DFT-LDA predicts that the Pt-Ir-Cu compound PtIrCu2 (space group Fm-3m) (on the lattice of PtAgCu2) has a net magnetization of 0.0 Bohr magnetons per atom.
r²SCAN+rVV10 gives F6NO2Pt (space group Cmmm) a net magnetization of 0.1 Bohr magnetons per atom.
HISS gives inverse Heusler Fe2CoSi (space group F-43m) (+1.5% biaxial strain in the (001) plane) (remark: doubtful: the run may have ended in a false, metastable or unconverged electronic or spin state) a net magnetization of 1.8 Bohr magnetons per atom. Measurements on unstrained Fe2CoSi (F-43m) find a saturation moment per atom of 1.3 μB (polycrystal, 1.8 K, SQUID magnetometry).
PBEsol+SOC gives AuMnO2 (space group C2/m) (remark: not the ground state) a net magnetization of 1.0 Bohr magnetons per atom.
r²SCAN+SOC gives the iron indium boride Fe2InB2 (space group Cmmm) (remark: not the ground state) a net magnetization of 0.6 Bohr magnetons per atom.
optPBE-vdW predicts that CrMn2Ni (space group Fm-3m) (+2.4% biaxial strain in the (001) plane) (remark: doubtful) has a net magnetization of 1.1 Bohr magnetons per atom.
DFT-LDA gives RbNiAsF6 (space group P3) a net magnetization of 0.2 Bohr magnetons per atom.
r2SCAN meta-GGA gives the silver chromium nickel sulfide AgCr4NiS8 (space group F-43m) (on the lattice of AgCr4NiSe8) (remark: doubtful: the run may have ended in a false, metastable or unconverged electronic or spin state) a net magnetization of 1.0 Bohr magnetons per atom.